DFT results

Calculations on Nb2SnC MAX phase with r2SCANh yield a shear modulus of a randomly oriented polycrystal of 91.9 GPa, an E_iso of 235 GPa, an aggregate Poisson's ratio of 0.282, an elastic constant C11 of 276 GPa, an elastic constant C12 of 106 GPa and an elastic constant C13 of 143 GPa. In the lab, it shows a Young's modulus of 216 GPa.
Calculations on orthorhombic PtSi [Pnma] with vdW-DF-cx yield a volume of 15.0 Å³ per atom. As measured, PtSi (Pnma) has a volume of 14.95 Å³/atom (diffraction).
With HSE06+D3, we obtain for α-As2Te3 a volume of 26.6 Å³ per atom. When it is measured, the volume is 28.45 Å³/atom (diffraction).
With r2SCANh, we obtain for half-Heusler ZrNiSn (on the r2SCAN structure) a calculated direct band gap of 1.52 eV. Experimentally, ZrNiSn (F-43m) has a smallest direct gap of 1.0 eV (half-Heusler, single crystal, optical reflectivity with Kramers-Kronig analysis).
With rev-vdW-DF2, we obtain for C14 GdRu2 a magnetization M of 2.28 μB/atom. As measured, it has a saturation moment per atom of 2.1 μB (MgZn2 type, 0 K).
With vdW-DF3-opt2, we obtain for W18O49 (tungsten oxide) [P2/m] a local spin moment on W of 0.00 Bohr magnetons.
Calculations on Bi12 O20 Si1 [I23] with MS2 yield an elastic constant C33 of 129 GPa, an elastic constant C44 of 25.7 GPa and an elastic constant C66 of 25.7 GPa. In the lab, it shows a C44 of 25 GPa (295 K, piezoelectric resonance).
With r2SCAN meta-GGA, we obtain for LiSn2As2 (lithium tin arsenide) [R-3m] an E_form of -0.29 eV atom⁻¹.
With r2SCAN+rVV10, we obtain for rock-salt TbN an elastic constant C33 of 366 GPa, an elastic constant C44 of 125 GPa and an elastic constant C66 of 125 GPa.
Calculations on As1 Br1 Hg3 S4 [P6_3mc] with LAK yield a lattice parameter a of 7.651 angstrom and a c of 9.714 angstrom. In the lab, it shows a = 7.43, c = 9.364 Å (hexagonal).
With DFT (PBEsol), we obtain for rock-salt BaO [Fm-3m] a bulk modulus B_0 of 78 GPa. Experiment gives it a bulk modulus of 74.06 GPa (298 K, isothermal).
Calculations on Ca12Al14O33 (calcium aluminum oxide) [I-4] with HSE06 hybrid DFT yield a volume of 14.6 Å³ per atom.
With DFT (PBEsol), we obtain for Y2Fe14B (yttrium iron boride) [P4_2/mnm] a magnetization M of 1.50 μB/atom. When it is measured, the saturation moment per atom is 1.79 μB (tetragonal R2Fe14B, 77 K).
Calculations on B1 TaC with MS2 yield a volume of 11.0 Å³ per atom. In experiments on TaC (Fm-3m), the volume is 11.04 Å³/atom (diffraction).
With PBE0, we obtain for chalcopyrite CuGaS2 [I-42d] (remark: the highest polar mode's) a TO phonon frequency at Γ of 367 cm⁻¹.
With HSE06 hybrid DFT, we obtain for B2 CsBr a calculated bandgap of 5.54 eV. Experimentally, CsBr (Pm-3m) has a band gap of 7.3 eV.